PET-OMat-S (machine-learned potential) predicts that VCo6Ge3Si3 (P6mm) has a c44 of 97.53 GPa. PBE0 gives Rb3K3Ag2O2 (P-4m2) a calculated band gap of 1.78 eV. MACE-MPA-0 (machine-learned potential) gives MgZn4CdO6 (P3m1) a mean atomic volume of 13.1 Å^3/atom. PET-OMat-S (machine-learned potential) predicts that Cs2MnCoI6 (P-3m1) has an E_f of -0.90 eV atom⁻¹. GGA-PBE gives Sc3Ga2Al3N8 (P3m1) (on the lattice of In3Ga2Al3N8) a mean nearest-neighbour distance of 1.994 angstrom and an avg. NN distance at the Sc site (4 neighbors) of 2.090 angstrom. r²SCAN gives Ag3AsS3 (R3c) (-3.6% biaxial strain in the (0001) plane) a harmonic average of the effective mass of holes over crystal directions of 0.555 m₀, a strain energy per atom of 5.517 meV/atom and a mean in-plane normal stress in the tension-positive convention of -1.098 GPa. LDA gives CdSnO3 (C2/m) (-1% biaxial strain in the (010) plane) a mean atomic volume of 13.2 Å^3/atom. GGA-PBEsol predicts that SiO2 (P6222) (+1.5% biaxial strain in the (0001) plane, other dimensions held) has a mean nearest-neighbour distance of 1.628 angstrom, a shortest Si–neighbor distance in the first coordination shell of 1.628 angstrom and a longest Si bond length in the first coordination shell of 1.628 angstrom. GGA-PBE predicts that a 2D form of C has an average in-plane Young's modulus Y_2D of 341.9 N/m. GGA-PBE gives a sheet of Mo2SSe3 (remark: doubtful) an ionization potential of 5.30 eV. optB88-vdW predicts that AgAuSe (Cmcm) (remark: doubtful: it relaxed to a cell whose proportions differ from the given one's by over 8%) has an incompressibility of 48 GPa. PBE+D3(BJ) predicts that NbWS4 (P-6m2) (+2% uniaxial strain along [11-20]) has an average Poisson strain of -0.367 %. GGA-PBEsol predicts that HfTiO4 (P-4m2) (remark: without LO-TO splitting) has a highest optical phonon frequency at Γ of 701 1/cm. r²SCAN predicts that TaNF (Cmmm) has an electronic DOS in a window of about ±0.2 eV centered on the Fermi energy of 0.384 states/eV per atom. MACE-MPA-0 (machine-learned potential) predicts that CV2 (P-3m1) (remark: without LO-TO splitting) has a highest optical phonon frequency at Γ of 558 1/cm. MACE-MPA-0 (machine-learned potential) gives Ni2Ge (P63/mmc) (at 6 GPa) a mean atomic volume of 11.5 Å^3/atom. SevenNet-0 (machine-learned potential) gives ScInGa2O6 (R3) an E_f of -2.19 eV atom⁻¹. rVV10 gives B2NP (Amm2) (at 2 GPa) (remark: doubtful) a harmonic average of the effective mass of holes over crystal directions of 0.488 m₀. r²SCAN predicts that zinc-blende GaAs (F-43m) (+2% uniaxial strain along [111], other dimensions held) has a strain energy per atom of 4.220 meV/atom and a uniaxial normal stress (compression negative) of 2.929 GPa. WC predicts that rocksalt TiN has an electronic DOS in a window of about ±0.2 eV centered on the Fermi energy of 0.422 states/eV per atom and a Fermi velocity averaged over the Fermi surface of 7.072 10⁵ m/s. r²SCAN gives CuO (P42/mmc) a mean atomic volume of 10.7 Å^3/atom. Experiment gives CuO (C2/c) a volume of 10.13 Å³/atom (diffraction). GW (G0W0@PBE) predicts that LiAlO2 (R-3m) has a calculated band gap of 6.00 eV. revTPSS predicts that zincite (ZnO) has a calculated E_g^dir of 0.692 eV. As measured, ZnO (P63mc) has a band gap of 3.2 eV (wurtzite). GGA-PBEsol predicts that NiCu2AuSn2 (I4mm) (on the lattice of AgCu2AuSn2) has a ρ_0 × λ (∥ c) of 11.15 10⁻¹⁶ Ω m². HSE06 gives GaAlAs2 (F-43m) (remark: doubtful: it includes the strain energy of another functional's geometry) an energy per atom referenced to the R3m atomic arrangement of 0.004 meV/atom. GGA-PBEsol predicts that FeSn2 (I4/mcm) (spins alternating (100) planes) has a density of 8.938 g cm⁻³ and a mean nearest-neighbour distance of 2.708 angstrom. GGA-PBE gives Mg2PCl (P3m1) (remark: doubtful) a harmonic average of the effective mass of holes over crystal directions of 0.405 m₀. rev-vdW-DF2 predicts that HfSi2 (P6/mmm) has an electronic DOS in a window of about ±0.2 eV centered on the Fermi energy of 0.533 states/eV per atom, a Fermi velocity averaged over the Fermi surface of 7.354 10⁵ m/s and an energy difference ΔE with respect to the Cmcm phase of 427.0 meV/atom. r²SCAN predicts that tetragonal WO3 (P4/ncc) (+3.6% biaxial strain in the (001) plane, other dimensions held) (remark: doubtful) has a harmonic average of the effective mass of holes over crystal directions of 1.640 m₀ and a strain energy per atom of 24.21 meV/atom. LDA gives Ag2PbPI (P3m1) a mean atomic volume of 24.7 Å^3/atom. r²SCAN gives Ba4SrV5O15 (P1) a magnetic moment per atom of 0.12 μ_B/atom. HSE06 gives SnC3O8 (C2) a calculated band gap of 4.80 eV.